Calculated properties

crystal  space group  system  lab value  theory  remark  result
CsCuZrS3  Cmcm  -  a = 3.781 Å (single crystal, 293 K, single-crystal X-ray diffraction, on the paper's own axes)  B3LYP  -  cell length a 3.863 Å; cell parameter along the b axis 15.847 Å; c lattice constant 10.014 Å
orthorhombic BaBr2  -  -  volume 33.90 Å³/atom (diffraction)  r2SCAN+rVV10  -  volume 33.6 Å^3/atom
PtSe2  P-3m1  -  -  vdW-DF-cx  the same as without the splitting, since it is a metal in vdW-DF-cx  top Γ-point phonon frequency ν_max with the long-range dipole-dipole (LO-TO) correction 215 cm⁻¹
chalcopyrite AgFeSe2  I-42d  -  -  MS2  -  cell length a 5.875 Å; c lattice constant 10.885 Å
CrSb2  Pnnm  -  volume 22.59 Å³/atom (diffraction)  r2SCAN0  -  volume 23.8 Å^3/atom
bismuthinite (Bi2S3)  Pnma  on the r2SCAN+rVV10 structure  Bi2S3 (Pnma): smallest direct gap 1.7 eV (electrodeposited film)  LC-ωPBE  -  computed direct band gap 6.18 eV
CeNaP2Se6  P2_1/c  -  -  SCAN  -  formation energy from the elements -0.89 eV atom⁻¹
Ba(IO3)2·H2O  C2/c  -  formation enthalpy -1322 kJ/mol for BaH2I2O7 (compiled standard thermodynamic table)  r2SCAN, corrected for spin-orbit coupling  -  formation energy from the elements -1.10 eV atom⁻¹